Calculated properties

With r2SCAN, we obtain for tetragonal CuPt2O4 (space group P4_2/mmc) an enthalpy of formation of -0.61 eV per atom.

Calculations on orthorhombic Co3B (space group Pnma) with PBE yield a mean atomic volume of 9.4 A^3/atom. In the lab, Co3B (Pnma) shows a volume of 9.54 Å³/atom (diffraction).